zinc silicon nitride (ZnSiN2) (space group R3m), (11-20) face, film 9.3 angstroms in thickness | HSE06@PBE | calculated direct gap E_g,dir 2.469 eV
ordered Sn0.25Si0.75(11-20) (space group P3m1), film thickness: 12.2 Å, termination: H | HSE06 | calculated direct gap E_g,dir 1.944 eV
Ga2AlAs2Sb(100) (space group Imm2), film 4.2 angstroms in thickness | HSE06@PBE | calculated direct gap E_g,dir 1.659 eV
brookite titanium dioxide(010) (space group Pbca), film 4.6 angstroms in thickness | HSE06 | calculated direct gap E_g,dir 5.112 eV; vs experiment: bulk TiO2 (brookite, Pbca): band gap 3.0 eV
HfSSe (space group P2/m) | HSE06@PBE | calculated direct gap E_g,dir 1.467 eV
Bi2Sb2Se3Te3 (space group Cm) | HSE06@PBE | calculated direct gap E_g,dir 0.450 eV
hafnium oxide (HfO2) (space group P4_2/nmc), (100) face, film 8.9 angstroms in thickness | PBEsol | calculated direct gap E_g,dir 3.275 eV; vs experiment: bulk HfO2 (monoclinic, P21/c): smallest direct gap 5.61 eV (powder, 300 K, diffuse reflectance)
rock salt magnesium selenide(110) (space group Fm-3m), film 5.8 angstroms in thickness | HSE06 | calculated direct gap E_g,dir 0.922 eV; vs experiment: bulk MgSe (zincblende, F-43m): band gap 4.0 eV
ordered CdSe0.5Te0.5(11-20) (space group P3m1), film 8.9 angstroms in thickness | HSE06@PBE | calculated direct gap E_g,dir 2.169 eV
CuInSeS (space group Cc) | PBE | calculated direct gap E_g,dir 0.147 eV; vs experiment: CuInSeS (alloy, I-42d): band gap 1.2 eV
tetragonal zirconium oxysulfide (space group P4/nmm) | PBE0 | calculated direct gap E_g,dir 2.363 eV
ordered Mg0.5Zn0.5Se(10-10) (space group R-3m), film 7.7 angstroms in thickness | PBEsol | calculated direct gap E_g,dir 0.419 eV